vdW-DF-cx predicts that Ca$_{3}$Mn$_{2}$N$_{4}$ (No. 12) (moments aligned ferromagnetically) has an electronic density of states near the Fermi level (within about 0.4 eV) of 0.527 states/eV per atom, a spin polarization around the Fermi energy of 1.09 % and a max. atomic spin moment m$_{s}$ of 0.458 μ_B. r²SCAN+SOC predicts that ScCr2Si2 (I4/mmm) (remark: not the ground state) has an electronic density of states near the Fermi level (within about 0.2 eV) of 0.726 states/eV per atom, a max. atomic spin moment m$_{s}$ of 0.838 μ_B and a max. abs. orbital moment on a single atom of 0.003 μ_B. HSE06+D3(BJ) gives C$_{10}$H$_{5}$ClO$_{3}$ (No. 2) (pressure: 2 GPa) a calculated bandgap of 3.7 eV. SCAN+rVV10 gives TaNbFe4Pt2 (P4/mmm) (spins ferromagnetic) an electronic density of states near the Fermi level (within about 0.4 eV) of 0.583 states/eV per atom, a spin polarization around the Fermi energy of -55.70 % and a max. atomic spin moment m$_{s}$ of 2.171 μ_B. DFT-LDA gives BaAg$_{2}$VTeS$_{2}$Se (No. 1) (at the lattice parameters of BaAg$_{2}$HfTeS$_{2}$Se) an electronic density of states near the Fermi level (within about 0.2 eV) of 0.430 states/eV per atom, a spin polarization around the Fermi energy of 99.71 % and a max. atomic spin moment m$_{s}$ of 1.106 μ_B. rSCAN predicts that Cu$_{6}$Sn$_{2}$BiSb (No. 187) has a formation enthalpy of 0.2 eV per atom. HSE06+D3 predicts that C$_{4}$H$_{12}$F$_{4}$O$_{2}$Se$_{2}$Sn$_{2}$ (No. 2) has a density of 2.927 g/cm³, a nearest-neighbor distance averaged over all atoms of 1.409 angstrom, a length of lattice vector a of 5.864 angstrom, a b-axis length of 7.621 angstrom, a c of 7.945 angstrom and a d$_{avg}$ (Se site to first-shell neighbours) of 1.712 angstrom. MS2 gives corundum-type dititanium trioxide an electronic density of states near the Fermi level (within about 0.2 eV) of 0.408 states/eV per atom. SCAN+rVV10 gives Sc$_{5}$Sb$_{3}$S (No. 193) an electronic density of states near the Fermi level (within about 0.4 eV) of 0.672 states/eV per atom. DFT-LDA predicts that CuCr$_{4}$AlSe$_{8}$ (No. 216) (uniaxial strain ε = -1% along [110]) has a net magnetic moment μ of 0.9 μ_B/atom. HSE predicts that ZrTi2WC4 (C2/m) has a calculated bandgap of 0.0 eV. MS-PBEl gives Mg$_{3}$HfTi$_{2}$Pd$_{6}$ (No. 65) (remark: doubtful: it includes the strain energy of another functional's geometry) a formation enthalpy of -0.7 eV per atom. SOGGA predicts that Rh4Co5 (I4/mmm) has an electronic density of states near the Fermi level (within about 0.2 eV) of 1.411 states/eV per atom, a spin polarization around the Fermi energy of -13.52 % and a max. atomic spin moment m$_{s}$ of 1.573 μ_B. HSE gives La$_{2}$PdNiPb$_{2}$ (No. 187) a calculated bandgap of 0.0 eV. PET-OMat-S (machine-learned potential) gives V2PdAg (P4/mmm) a formation enthalpy of 0.1 eV per atom. MS2 predicts that K$_{4}$Li$_{2}$AlGaP$_{4}$ (No. 23) (pressure: 4 GPa) has a calculated bandgap of 2.2 eV. GGA-PBEsol predicts that NaCu2VTe4 (P-42m) has an electron effective mass of 1.67 m_0. MS2 gives KAlSe$_{2}$ (No. 122) a hole conductivity effective mass (directional harmonic mean) of 0.859 m_0. r²SCAN gives Ga3B3As4Sb2 (P3m1) a calculated bandgap of 0.0 eV. r²SCAN predicts that Cd4S3Te (Pm) has a polycrystalline transverse sound velocity of 1.763 km/s and a Debye temperature derived from elastic moduli of 195.6 K. WC gives Ag$_{2}$ZnAsSeS$_{3}$ (No. 8) (Cm configuration, 50% heteroatomic pairs) (remark: doubtful: it includes the strain energy of another functional's geometry) an energy relative to the P1 ordering of 3.119 meV atom⁻¹. GGA-PBEsol gives Al2LaSi2 (P4/mmm) (remark: doubtful) an electronic density of states near the Fermi level (within about 0.2 eV) of 0.455 states/eV per atom. GGA-PBEsol gives Sc$_{2}$RuFeO$_{6}$ (No. 123) a net magnetic moment μ of 0.3 μ_B/atom. HSE predicts that BaIn$_{2}$O$_{4}$ (No. 11) (+1.6% biaxial strain in (100), no Poisson relaxation) has a calculated minimum vertical band gap of 3.585 eV. In experiments on unstrained BaIn2O4 (monoclinic, P21/c), the band gap is 2.8 eV (powder, diffuse reflectance).